First-principles data

We ran DFT-r2SCAN on an In substitutional on Ga (site 2 of 2) in AlGa2ScO6 (space group R3, No. 146) (1 of 8 replaced) and found that its calculated largest energy gap near the Fermi level is 4.618 eV and its calculated electronic gap between occupied and empty levels is 4.618 eV.
We ran PBE0 on a neutral Ga vacancy in InGaN2 (space group I-42d) (32-atom cell) and found that its calculated largest energy gap near the Fermi level is 0.818 eV, its calculated electronic gap between occupied and empty levels is 0.818 eV, its net spin magnetization integrated over the cell is 3 μ_B and its maximum local spin moment is 0.503 μ_B. In experiments on In0.5Ga0.5N (alloy, wurtzite, P63mc), the band gap is 1.75 eV (film, 295 K, optical absorption).
We ran PBE+D3(BJ) on AuLiI4 (space group P21/c, No. 14) and found that its calculated largest energy gap near the Fermi level is 1.710 eV and its calculated electronic gap between occupied and empty levels is 0.509 eV.
When reidite (ZrSiO4) (space group I41/a) is calculated with HSE06@PBE, the calculated largest energy gap near the Fermi level is 6.432 eV and the calculated electronic gap between occupied and empty levels is 6.432 eV. In experiments on ZrSiO4 (body-centred tetragonal, I41/amd), the band gap is 6.5 eV (approximate experimental value).
When an Al substitutional on Zn in LiNbO3-type TiZnO3 (space group R3c, No. 161) (Al doping level: 12.5%) is calculated with mBJ, the calculated largest energy gap near the Fermi level is 3.267 eV and the calculated electronic gap between occupied and empty levels is 0.000 eV. When undoped TiZnO3 (R-3) is measured, the band gap is 3.06 eV.
We ran DFT-HSE06 on a neutral B vacancy in Cu4BN2Cl (space group P4/mmm) (32-atom cell) (remark: doubtful: the moment doesn't fit the electron count, so bands are partly filled on this k-mesh) and found that its calculated largest energy gap near the Fermi level is 0.811 eV, its calculated electronic gap between occupied and empty levels is 0.000 eV, its net spin magnetization integrated over the cell is 2 μ_B and its maximum local spin moment is 0.577 μ_B.
When MgZn3S2Se2 (space group P3m1) is calculated with HSE06@PBE, the calculated largest energy gap near the Fermi level is 2.595 eV and the calculated electronic gap between occupied and empty levels is 2.595 eV.
When AuBiO3 (space group Ama2, No. 40) is calculated with PBE+D3(BJ), the calculated largest energy gap near the Fermi level is 0.803 eV and the calculated electronic gap between occupied and empty levels is 0.803 eV.